Simulation summary

1L-MgAl2Se4/1L-GaSe; r2SCAN+rVV10; binding energy: 11.7 meV/Å²; spacing: 3.56 Å; interface dipole: -0.0456 eV
KCaAl2F9 (space group C2221); r²SCAN; volume: 12.7 Å³/atom; vs lab value: volume 12.83 Å³/atom (diffraction)
P42/mnm CoF2(100) on P63mc PbI2(0001) [4H polytype]; r2SCAN+rVV10 with HSE06 band edges; valence offset (film less substrate): -1.28 eV; conduction offset (film less substrate): 1.49 eV
Fm-3m Ni(111) on Pmmn TaNi3(001); r2SCAN+rVV10; work of separation: 4.71 J/m²; shortest distance across: 2.36 Å; contact potential: -0.00563 eV
Bi2O3 (10-1) with a BaTe (100) overlayer; r2SCAN+rVV10 with HSE06 band edges; valence offset (film less substrate): 1.28 eV; conduction offset (film less substrate): 0.262 eV
P6/mmm YGa2(11-20) on I4/mmm Ba2SnO4(001); r2SCAN+rVV10 with HSE06 band edges (remark: this method failed a lab check: a barrier's change between two metals on one substrate); electron barrier: 1.27 eV; hole barrier: 3.15 eV
a-SiO2/a-HfO2 (oxide layer: 75% Mo + 25% Ge); r²SCAN (remark: a learned potential made the glass); added thickness: 4.10 Å; energy per cation from its crystalline oxide: -0.004 eV
BiOI (001) deposited on SrTiO3 (100), coincidence cell 2; r2SCAN+rVV10; work of separation: 0.318 J/m²; shortest distance across: 3.28 Å; interface dipole: -0.151 eV
Hf (0001) in contact with C-ended Ti3AlC (001); r2SCAN+rVV10; work of separation: 3.80 J/m²; work of adhesion (at most twice the metal's surface energy): 3.80 J/m²; contact angle: 41.1 degrees; spacing: 2.12 Å
AgMg (110) in contact with La2O3 (0001); r2SCAN+rVV10 (remark: this method failed a lab check: a work of adhesion's change between two substrates); work of separation: 1.02 J/m²; work of adhesion (at most twice the metal's surface energy): 1.02 J/m²; contact angle: 93.4 degrees
a-Zn0.6B0.4O1.2/GaN; r²SCAN (remark: a learned potential made the glass); insulator density: 3.85 g/cm³; insulator's optical permittivity: 2.88
P63mc ZnO(11-20) on I4/mmm K2HgO2(001); r2SCAN+rVV10 with HSE06 band edges; valence offset (film less substrate): 0.874 eV; conduction offset (film less substrate): 0.109 eV
SrWO4 (001) deposited on TiO2 (112) [I41/amd]; r2SCAN+rVV10; work of separation: 1.31 J/m²; shortest distance across: 2.19 Å; interface dipole: -1.26 eV
TiCoSb (110) deposited on Sb2Se3 (100); r2SCAN+rVV10; work of separation: 1.70 J/m²; shortest distance across: 2.38 Å; interface dipole: -0.225 eV
FePt (001) deposited on TiPtGe (100); r2SCAN+rVV10 (remark: this method failed a lab check: work of separation); work of separation: 3.38 J/m²
Pnma NdScO3(101) on P42/ncm AuBr(001); r2SCAN+rVV10; work of separation: 0.471 J/m²; shortest distance across: 2.72 Å; interface dipole: -0.296 eV